HfZr2TaSe8 [P2/m, no. 10]; r2SCAN+D3(BJ); a-axis lattice constant: 6.406 Å; lattice parameter b: 3.690 Å; lattice parameter c: 12.39 Å
LaY4Au5 [P4/mmm, no. 123], (110) facet, 5.0 Å film; r2SCAN+SOC; work function φ: 3.2 eV
Sc6SiS5 [C2/m, no. 12], (010) facet, 11.0 Å film; DFT (PBEsol); work function φ: 3.1 eV
Co6Al5Ge [Cmmm, no. 65], substitutional Cu impurity at the Co site (14-fold site), 5.56% Cu; DFT (r2SCAN); a-axis lattice constant: 4.030 Å; lattice parameter b: 12.08 Å; lattice parameter c: 5.679 Å; average distance from the dopant site to its 14 nearest neighbors: 2.652 Å; change in average atomic volume: 1.160 %
Li2BeGe [F-43m, no. 216]; hybrid DFT (HSE06); computed band gap E_g: 0.6 eV
Na2HOBr [P21/m, no. 11]; DFT (LDA) (remark: doubtful); directionally averaged hole effective mass (harmonic mean): 0.884 m₀
GeGaSbSe [P3m1, no. 156]; optB86b-vdW (remark: doubtful: it relaxed to a cell whose proportions differ from the given one's by over 8%); average electron effective mass: 0.17 m₀
LuScO3 [Pnma, no. 62], (100) facet, 11.3 Å film; HSE12; computed band gap E_g: 5.1 eV
AgNiS2 [P63/mmc], (11-20) surface, 5.0 Å film; DFT (PBEsol); work function φ: 5.3 eV
ScCuOS [R-3m], (11-20) surface, 7.2 Å film; DFT (r2SCAN); E_surf: 0.8 J m-2
SrMgHfZrSb4 [P-1]; PET-OMat-S (machine-learned potential); formation enthalpy: -0.5 eV/atom
La2NiAgZn [P21/m], (001) surface, 13.8 Å film; WC; work function φ: 2.4 eV
TaWMoP3 [P-6m2, no. 187]; PBEsol+DMFT; long-time d-shell moment in the paramagnet (maximum over sites): 0.098 μ_B; largest equal-time local magnetic moment of any d shell: 1.729 μ_B
Y2Rh4AlGe3 [P-4m2, no. 115]; BEEF-vdW; electronic DOS in a window of about ±0.4 eV centered on the Fermi energy: 0.602 states/eV per atom
Fe3Al4 [I4/mmm], (100) surface, 5.9 Å film; HISS; computed band gap E_g: 0.0 eV
Ba2CuF6 [Cmce, no. 64]; hybrid DFT (HSE06); volume per atom: 15 Å³ per atom; vs measured: volume 15.09 Å³/atom (diffraction)
ordered Sn0.5Ge0.25Si0.25 [Pm, no. 6], (010) facet, 10.6 Å film, hydrogen-capped; DFT (r2SCAN); ionization potential (IP): 4.7 eV
Ta2Te2Se [C2/m], sheet, 2 layers; rVV10; electronic DOS in a window of about ±0.2 eV centered on the Fermi energy: 0.437 states/eV per atom
CaZrSiGeO7 [P1, no. 1]; rigid-ion Morse (force field); B_0: 155 GPa
CsAgRuBrCl5 [P1]; hybrid DFT (HSE06) (remark: doubtful: it includes the strain energy of another functional's geometry); mixing enthalpy with respect to P312 CsAgRuCl6 and P312 CsAgRuBr6: -35.60 meV/atom
HgIrCl6 [C2, no. 5], nanosheet, 1 layer; vdW-DF-cx; magnetic moment: 0.1 μB per atom
Be2HgZn3Te6 [Cm]; MGGAC; computed widest gap in the density of states around E_F: 2.201 eV; computed ε(lowest unoccupied) − ε(highest occupied): 2.201 eV
Zn10STe9 [P1], neutral Te vacancy (site 5 of 9), 40-atom cell, from the pure elements; r2SCAN+rVV10; energy of formation: 3.3 eV
Cd6S2Se3Te [P31m, no. 157], neutral Cd vacancy (next to 2 S, 1 Se and 1 Te), 36-atom cell; SCAN+rVV10 (remark: doubtful: the moment doesn't fit the electron count, so bands are partly filled on this k-mesh); net spin magnetic moment per cell: 1.25 μ_B; maximum atom-resolved spin moment: 0.337 μ_B
LaHfAs2 [R-3m, no. 166]; OFR2; electronic DOS in a window of about ±0.2 eV centered on the Fermi energy: 0.406 states/eV per atom; average v_F: 5.976 10⁵ m/s
ScHfTaO6 [P42nm], (100) surface, 7.2 Å film; HSEsol; E_vac − E_CBM: 3.8 eV
zircon-type ScVO4, (110) facet, 7.2 Å film; BLYP; ionization potential (IP): 7.3 eV
TaSn4S7Se3 [P3m1, no. 156], neutral Se vacancy (site 2 of 3), 45-atom cell; r2SCAN+D3(BJ); mean outward relaxation of the nearest neighbours around the defect: -0.003 Å; maximum displacement of a host atom from its unrelaxed position: 0.652 Å
La3Pt3Ge [P-1, no. 2], substitutional Zn impurity at the Ge site, 1 in 4; DFT (PBEsol); electronic DOS in a window of about ±0.4 eV centered on the Fermi energy: 0.727 states/eV per atom
UBi2O6 [P-3m1, no. 164], (11-20) facet, 3.9 Å film; r2SCAN+D4; ionization potential (IP): 6.3 eV
BaPt2Ga2 [I4/mmm, no. 139], neutral Ba interstitial, 25-atom cell; HISS; electronic DOS in a window of about ±0.4 eV centered on the Fermi energy: 0.347 states/eV per atom
Cu2HgSiSe2Te2 [C2, no. 5], substitutional Sb impurity at the Te site, 1 in 8; hybrid DFT (HSE06); substitution energy: 1.2 eV